First-principles data

Experimentally, Ba2Sc2(B2O5)(BO3)2 (C2/c) has a volume of 12.30 Å³/atom (diffraction). Within PBE0, Ba2Sc2(B2O5)(BO3)2 (P-1) is found to have an average volume per atom of 12 A^3/atom. Ba2AgBiTe (P63/mmc) was studied in r2SCAN+rVV10, where its average volume per atom equals 37 A^3/atom. rhombohedral SnGaO2 (R-3m, No. 166) was studied in DFT (r2SCAN), where its average volume per atom equals 13 A^3/atom. Al2Ge3O9 (P-1) was studied in DFT (r2SCAN), where its average volume per atom equals 9 A^3/atom. Experiment gives Mg2SiO4 (Pnma) a volume of 10.34 Å³/atom (296 K, diffraction). Within DFT (r2SCAN), α-Mg2SiO4 is found to have an average volume per atom of 10 A^3/atom. Within r2SCANh, orthorhombic Ca8As2S5 (Cmc2_1, No. 36) is found to have an average volume per atom of 25 A^3/atom. orthorhombic ZnBi2O4 (Pnma, No. 62) was studied in r2SCAN+rVV10, where its average volume per atom equals 16 A^3/atom. Within DFT (r2SCAN), tetragonal CaLaZnPO4F4 (I-4, No. 82) is found to have an average volume per atom of 13 A^3/atom. tetragonal Al2ZnCuSi3BN8 (P-4, No. 81) was studied in hybrid DFT (HSE06), where its average volume per atom equals 9 A^3/atom. orthorhombic Y2TiO5 (Pnma) was studied in hybrid DFT (HSE06), where its average volume per atom equals 13 A^3/atom. rhombohedral Ti9B4C7 (R-3m, No. 166) was studied in DFT (r2SCAN), where its average volume per atom equals 10 A^3/atom. Within DFT (r2SCAN), monoclinic Rh2Zn3GeO8 (C2/m, No. 12) is found to have an average volume per atom of 11 A^3/atom. Within DFT (r2SCAN), hexagonal Hf3RbB9 (P6/mmm, No. 191) is found to have an average volume per atom of 12 A^3/atom. Within DFT (r2SCAN), orthorhombic Al2LaAs3 (Cmc2_1, No. 36) is found to have an average volume per atom of 27 A^3/atom. rhombohedral AlInF6 (R-3, No. 148) was studied in DFT (r2SCAN), where its average volume per atom equals 12 A^3/atom. Within DFT (r2SCAN), CuAl7Ta16O48 (Cmmm) is found to have an average volume per atom of 11 A^3/atom.